Simulation summary

DFT-LDA predicts that Al3NSb2 (#71) has a computed band gap of 0.00 eV.
Experimentally, unstrained BaAg2GeS4 (tetragonal, I-42m) has a band gap of 2.02 eV. HSE06@PBE predicts that BaAg2GeS4 (#121) (under biaxial strain of +2% in the (001) plane) has a computed band gap of 1.40 eV.
PBE+D3(BJ)-ATM gives wurtzite MgO (#186) (+5.4% shear deformation between [1-100] and [0001]) a hole mass (harmonic mean over directions) of 1.040 m_e.
DFT-LDA predicts that zinc-blende AlAs (#216) (at 3 GPa) has a hole mass (harmonic mean over directions) of 0.238 m_e.
GGA-PBEsol gives In3GaAs4 (P-43m) an energy of formation of -0.22 eV per atom.
GGA-PBEsol predicts that Ga5Al3N8 (#8) (uniaxial strain ε = +2% along [001]) has a mean electron mass of 0.22 electron masses.
MACE-MPA-0 (machine-learned potential) gives Bi2IrFeO6 (#99) a volume of 13.9 Å³ per atom.
r²SCAN gives FeF2 (P42/mnm) a computed band gap of 1.25 eV.
GGA-PBEsol predicts that PtAl4 (#68) has a volume of 17.5 Å³ per atom.
HSE06@PBE predicts that InAlO3 (#161) (uniaxial strain ε = +0.75% along [1-100]) has a computed smallest direct gap of 4.002 eV.
r²SCAN predicts that CoNi3Si8 (#47) (under biaxial strain of +2% in the (001) plane) has a density of states within about 0.4 eV of the Fermi level of 0.174 states/eV per atom, an energy relative to the unstrained cell of 9.741 meV/atom and a mean in-plane stress, positive in tension of 5.925 GPa.
As measured, YAlO3 (orthorhombic, Pnma) has a density of 5.35 g/cm³ (single crystal, undoped). GGA-PBEsol gives YAlO3 (#167) (at 2 GPa) a lattice constant a of 5.241 Å, a lattice constant c of 12.55 Å, a density of 5.469 g/cm³, a mean distance to the nearest neighbour of 1.950 Å and a mean distance from the Y site to its 12 nearest neighbours of 2.616 Å.
In the lab, Ag (Fm-3m) shows a shear modulus of 28 GPa (approximate), a Young's modulus of 83 GPa (polycrystal, annealed, commercial purity), a Poisson's ratio of 0.38 (298 K), a longitudinal speed of sound of 3600 m/s, or 3.6 km/s (typical value) and a transverse speed of sound of 1640 m/s. EAM (force field) gives hcp Ag (#194) a shear modulus (Hill average) of 36.15 GPa, a Young's modulus (Hill average) of 97.12 GPa, an energy relative to the fcc structure of 0.33 meV/atom, a Poisson's ratio (Hill average) of 0.343, a longitudinal speed of sound in a polycrystal of 3.803 km/s and a transverse speed of sound in a polycrystal of 1.858 km/s.
GGA-PBEsol gives Fe3Pt5 (Pm) a net moment of 1.25 μB per atom.
PET-OMat-S (machine-learned potential) predicts that LaCoCuSi2 (I-4m2) has a shear modulus (Hill average) of 63.02 GPa, a Young's modulus (Hill average) of 158.9 GPa, an elastic constant C11 of 194.6 GPa, an elastic constant C12 of 62.10 GPa, an elastic constant C13 of 82.29 GPa and an elastic constant C33 of 155.5 GPa.
GW (G0W0 from PBE) gives GaAl3AsSb3 (#8) (under biaxial strain of +2% in the (100) plane) a computed smallest direct gap of 0.675 eV.
GGA-PBEsol gives cotunnite-type CaH2 (#62) (+2.25% shear deformation between [001] and [100]) a computed band gap of 2.82 eV.
GGA-PBEsol gives Fe2Pd (#139) (constrained to the Fe2Ni lattice) a mean distance to the nearest neighbour of 2.350 Å and a mean distance from the Pd site to its 12 nearest neighbours of 2.562 Å.
HSE06@PBE predicts that InGaAl2N4 (#111) (under biaxial strain of +3% in the (100) plane) has a computed smallest direct gap of 2.941 eV.
When Ga2O3 (R-3c) is measured, a = 4.982, c = 13.433 Å (powder) and the density is 6.44 g/cm³ (corundum, calculated from unit cell). GGA-PBEsol predicts that alpha-Ga2O3 (R-3c) has a lattice constant a of 5.006 Å, a lattice constant c of 13.46 Å, a density of 6.394 g/cm³ and a mean distance to the nearest neighbour of 1.932 Å.
GGA-PBE gives WO3 (P4/nmm) (-2% biaxial strain in the (110) plane) (remark: doubtful) a shortest distance from W to its first shell of neighbours of 1.754 Å.
GGA-PBE predicts that ReWSe4 (#187) has a net moment of 0.05 μB per atom.
PET-MAD-S 1.6 (machine-learned potential) predicts that W2Si3C5 (#119) has an energy of formation of 0.10 eV per atom.
In the lab, unstrained SrHfO3 (cubic perovskite, Pm-3m) shows a band gap of 6.1 eV. PBE0@PBE predicts that SrHfO3 (#127) (under biaxial strain of -3% in the (110) plane) has a computed band gap of 6.15 eV.